Simulation summary

At the LDA level, Cs3Cu3As2 [R-3m] (remark: doubtful) shows an electron band mass of 0.44 m₀. At the HSE06 level, Zr<sub>2</sub>ZnN [P6<sub>3</sub>/mmc, hexagonal] (remark: doubtful: it includes the strain energy of another functional's geometry) shows a ΔH<sub>f</sub> of -1.0 eV atom⁻¹. At the r²SCAN+SOC level, HfTiAl<sub>2</sub> [P4/mmm, tetragonal] (+4.5% [001]/[110] shear strain) shows a near-Fermi-level density of states (DOS, window half-width ≈ 0.2 eV) of 0.728 states/eV per atom, a mean magnitude of the group velocity on the Fermi surface of 4.432 10⁵ m/s, an E(ε) − E(0) of 12.81 meV/atom and a shear stress component of 5.228 GPa. According to HSE03+SOC, MoCuAl [I4mm, tetragonal] has a calculated energy band gap of 0.0 eV. At the PBEsol level, InGa2Al3P6 [Pmm2] shows a longitudinal acoustic velocity (polycrystalline average) of 6.460 km s⁻¹, an aggregate shear-wave velocity V<sub>S</sub> of 3.632 km s⁻¹ and a Debye characteristic temperature from elastic data of 435.5 K. According to PBEsol, Sn<sub>7</sub>STe<sub>6</sub> [R-3m, rhombohedral] has an isotropic shear modulus μ (Hill approximation) of 29.37 GPa, a VRH Young's modulus of 73.32 GPa, an elastic tensor component C<sub>11</sub> of 86.17 GPa, an elastic tensor component C<sub>12</sub> of 23.13 GPa, an elastic tensor component C<sub>13</sub> of 37.35 GPa and an elastic tensor component C<sub>33</sub> of 68.73 GPa. According to MACE-MPA-0 (machine-learned potential), ScZr<sub>3</sub> [Pmm2, orthorhombic] has a bulk modulus B<sub>0</sub> of 80 GPa. According to PBEsol, Zr<sub>3</sub>PdZn<sub>2</sub> [P4/mmm, tetragonal] has a lowest zone-center optical phonon frequency (negative if imaginary) of 83.44 1/cm. In experiments on SrSnO3 (Pnma), the volume is 13.07 Å³/atom (diffraction). According to r²SCAN, SrSnO<sub>3</sub> [Cmcm, orthorhombic] has a volume of 13 A^3/atom. According to HSE06, YAg<sub>2</sub>Ga<sub>2</sub> [I4/mmm, tetragonal] has a calculated energy band gap of 0.0 eV. At the PBEsol level, Y2PdSn [Amm2] (on the lattice of Y2PdGe) shows a near-Fermi-level density of states (DOS, window half-width ≈ 0.2 eV) of 0.594 states/eV per atom, a mean magnitude of the group velocity on the Fermi surface of 3.134 10⁵ m/s, a directionally averaged bare plasma frequency of 2.841 eV and a bulk resistivity × MFP, directional mean of 23.68 10⁻¹⁶ Ω m². According to PET-OMAD-S (machine-learned potential), Mg<sub>2</sub>Cd<sub>3</sub>Se<sub>5</sub> [R-3m, rhombohedral] has a volume of 22 A^3/atom.